Calculated properties

We ran r²SCAN+rVV10 on C<sub>4</sub>H<sub>4</sub>AlI<sub>3</sub>N<sub>2</sub> in P-1, #2 (in the unit cell of C<sub>4</sub>H<sub>4</sub>GaI<sub>3</sub>N<sub>2</sub>) and found that its calculated E<sub>g</sub>^dir is 2.397 eV.
Measurements on SnO2 (Pbcn) find a band gap of 3.74 eV (film, optical transmission). When alpha-PbO2-type tin dioxide in Pbcn, #60 (biaxially strained by -4.5% in the (100) plane) is calculated with PBEsol, the calculated E<sub>g</sub>^dir is 1.394 eV.
We ran HSE06 on RbMgIrCl6 in P312 and found that its calculated E<sub>g</sub>^dir is 3.935 eV and its median optical transition energy is 10.74 eV.
When Hg<sub>2</sub>Cd<sub>4</sub>S<sub>3</sub>Se<sub>3</sub> in P3m1, #156 (biaxially strained by +0.8% in the (0001) plane) is calculated with HSE06, the calculated E<sub>g</sub>^dir is 0.965 eV, the E<sub>strain</sub> is 0.865 meV atom⁻¹ and the average in-plane normal stress (+ tensile, − compressive) is 0.747 GPa.
As measured, ZnS (sphalerite, F-43m) has a band gap of 3.8 eV (p-type). When NaCl-type zinc sulfide (-2.4% biaxial strain in (001), no Poisson relaxation) is calculated with HSE06 (remark: doubtful), the calculated E<sub>g</sub>^dir is 3.497 eV.
When ordered Sn<sub>0.5</sub>Ge<sub>0.5</sub>O<sub>2</sub> in Cmmm, #65 (biaxially strained by +2.4% in the (100) plane) is calculated with PBEsol, the calculated E<sub>g</sub>^dir is 0.573 eV.
Measurements on GaSe (R3m) find a band gap of 2.01 eV (295 K, photoluminescence peak). When 3R-gallium selenide is calculated with optB88-vdW, the calculated E<sub>g</sub>^dir is 0.938 eV.
Experiment gives SnS2 (P-3m1) a smallest direct gap of 2.88 eV (optical measurement). When tin disulfide (SnS<sub>2</sub>) in P-6m2, #187 is calculated with HSE06+D3(BJ), the calculated E<sub>g</sub>^dir is 1.254 eV and the median optical transition energy is 5.949 eV.
When ordered Sc<sub>2</sub>S<sub>1.5</sub>Te<sub>1.5</sub> in Cm, #8 is calculated with B3LYP, the calculated E<sub>g</sub>^dir is 1.445 eV.
When beryllium diphosphide (BeP<sub>2</sub>) in P2<sub>1</sub>/c, #14 (external pressure of 2.5 GPa) is calculated with PBEsol0, the calculated E<sub>g</sub>^dir is 2.405 eV.
When NaAgSe in Cmme, #67 is calculated with DD-r²SCANH, the calculated E<sub>g</sub>^dir is 3.974 eV.
We ran HSE06 on PbTi3O7 in P21/m and found that its calculated E<sub>g</sub>^dir is 3.639 eV.